Simulation summary

zinc-blende mercury selenide / PBEsol / bulk modulus K 51 GPa; vs expt.: bulk modulus 51.6 GPa (zinc blende, high-pressure elastic constant measurement)
Ti4CN3 [I4/mmm, no. 139] / r²SCAN / bulk modulus K 287 GPa
CdGaSbTe [Pca21] / r²SCAN+rVV10 / bulk modulus K 48 GPa
silver arsenide (AgAs3) [R-3m, no. 166] / r²SCAN+rVV10 / bulk modulus K 90 GPa
PdPtTe3 [R-3m] / r²SCAN+rVV10 / bulk modulus K 64 GPa
rutile SnO2 [P42/mnm] / r²SCAN / bulk modulus K 208 GPa; vs expt.: bulk modulus 203 GPa (polycrystal, ultrasonic)
HfZr3 [P63/mmc] / PBEsol / bulk modulus K 103 GPa
In2SbTe [P4/mmm, no. 123] / r²SCAN / bulk modulus K 52 GPa
chalcopyrite-type CuPN2 / r²SCAN / bulk modulus K 222 GPa
zirconium zinc nitride (Zr3ZnN) [Cmcm, no. 63] / r²SCAN / bulk modulus K 141 GPa
copper cadmium indium sulfide (CuCd2InS4) [I-42m, no. 121] / PBEsol / bulk modulus K 68 GPa
thallium niobium selenide (Tl2Nb3Se6) [R32, no. 155] / r²SCAN / bulk modulus K 54 GPa
ZrW4O12 [I4/mmm] / r²SCAN+rVV10 / bulk modulus K 178 GPa
Ca2HoBiMn4O12 [Pm] / r²SCAN / bulk modulus K 193 GPa
lithium zirconium arsenide (LiZrAs) [P4/nmm, no. 129] / r²SCAN+D4 / bulk modulus K 92 GPa
theta-TaN [P-6m2] / r²SCAN / bulk modulus K 361 GPa; vs expt.: bulk modulus 351 GPa (powder, in situ high-pressure X-ray diffraction)
zirconium titanium nitride (ZrTi3N) [Pm-3m, no. 221] / r²SCAN / bulk modulus K 154 GPa
CuGaSiSe4 [I-4, no. 82] / r²SCAN / bulk modulus K 45 GPa
chalcopyrite silver indium telluride / r²SCAN+rVV10 / bulk modulus K 45 GPa; vs expt.: bulk modulus 29.6 GPa (chalcopyrite)
bismuth indium tantalum oxide (Bi3InTa4O16) [P1, no. 1] / r²SCAN / bulk modulus K 126 GPa
CaY2Te4 [P2/m] / r²SCAN+rVV10 / bulk modulus K 37 GPa
LaRhCu intermetallic [Imma, no. 74] / r²SCAN / bulk modulus K 110 GPa
K2SeS2 [Cmc21, no. 36] / r²SCAN+rVV10 / bulk modulus K 22 GPa
Ba2AsBr [R-3m] / r²SCAN / bulk modulus K 27 GPa